Computed values

Compound & Symmetry & System & Functional & Remark & Result & expt. \\
\hline
(101̄1) A-type scandium sesquioxide surface & - & 10.3 Å thick & DFT (PBEsol) & - & surface formation energy 2.03 J m⁻² & - \\
ordered GeTe₀.₅Se₀.₅ & Pmc2₁ & free-standing 2D crystal, thickness 1 layer & vdW-DF-cx & doubtful & IP 4.37 eV & - \\
MoO3-II & P21/m & sheet, 3 layers & DFT (PBEsol) & - & E_vac − E_CBM 6.56 eV & MoO3 (Pnma): electron affinity = 6.4 eV \\
Nb₂CP MAX phase & - & neutral phosphorus-on-carbon antisite (P_C), 32-atom supercell, elemental reference states & r2SCAN meta-GGA & - & E_form 0.98 eV & - \\
(001) CoFe₄ surface & I4/mmm & 21.1 Å thick & r²SCAN+rVV10 & doubtful: it includes the strain energy of another functional's geometry & surface formation energy 2.97 J m⁻² & - \\
Al₂B₄P₃N₃ & C2 & - & r2SCAN meta-GGA & doubtful & electronic density of states near the Fermi level (within about 0.4 eV) 0.176 states/eV per atom & - \\
β-Ga2Se3 & Cc & - & DFT (PBEsol) & - & cell volume per atom 24.5 A^3/atom & volume = 24.56 Å³/atom (diffraction) \\
MnNb₂HfP₂ & Pmn2₁ & - & DFT (PBEsol) & - & cell volume per atom 14.8 A^3/atom & - \\
CsCl (caesium chloride) & Pm3̄m & selenium substitutional on chlorine (Se_Cl), sublattice concentration 1/16 & DFT-LDA & - & substitution energy 3.72 eV & - \\
W2Se3S & Cm & sheet, 1 layer & DFT-LDA & - & theoretical direct band gap 1.728 eV & - \\
Sn₂CGe & R3m & - & RPBE & doubtful: it includes the strain energy of another functional's geometry & formation energy from the elements 0.64 eV/atom & - \\
(100) orthorhombic nickel monogermanide surface & - & 8.1 Å thick & DFT (PBE) & - & surface formation energy 1.68 J m⁻² & - \\
KCdCl₃ (potassium trichlorocadmate) & Pnma & (010) slab, 6.1 Å thick & HSE06 hybrid DFT & - & theoretical direct band gap 4.938 eV & - \\
PdSe2 & Pa-3 & (111) surface, 7.2 Å film & DFT (PBEsol) & doubtful: it includes the strain energy of another functional's geometry & surface formation energy 0.74 J m⁻² & - \\
TaHfS₂Se₂ & Pm & neutral vacant sulfur site (Va_S) (next to 2 Hf and 1 Ta), 24-atom supercell, elemental reference states & PBE+D3(BJ) & - & E_form 3.89 eV & - \\
(100) Mo₂W₂Nb surface & C2/m & 13.1 Å thick & MACE-MPA-0 (machine-learned potential) & - & surface formation energy 3.73 J m⁻² & - \\